| compound | space group | system | experimental value | theory | computed smallest valence-to-conduction band gap at the same k-point [eV] |
|---|---|---|---|---|---|
| sphalerite-type cadmium(II) telluride | - | - | band gap 1.4 eV (298 K, direct) | WC | 0.614 |
| cubic tripotassium bismuthide | - | - | - | GW (G₀W₀@PBEsol) | 0.737 |
| NaInSe2 | R-3m | - | - | GW (G₀W₀@PBE) | 2.166 |
| Ga2BAs2Sb | I-4m2, tetragonal | - | - | rSCAN | 0.355 |
| hexagonal lanthanum sesquioxide | - | -3.6% uniaxial deformation along [0001] | La2O3 (C-form, Ia-3): optical gap 5.6 eV (film, onset of strong absorption, UV absorption edge) | PBE0@PBE | 6.554 |
| beryllium monoxide (BeO) | P4_2/mnm, tetragonal | - | BeO (wurtzite, P63mc): band gap 10.6 eV | GW (G₀W₀@PBE) | 10.02 |
| Föppl-structure dilithium peroxide | - | - | optical gap 3.0 eV (powder, 295 K, UV/Vis diffuse reflectance) | PBEsol | 2.124 |
| wurtzite carborundum | - | ε_biax = +1% in the (10-10) plane | unstrained SiC (3C, F-43m): smallest direct gap 6.0 eV (298 K) | GW (G₀W₀@PBE) | 4.944 |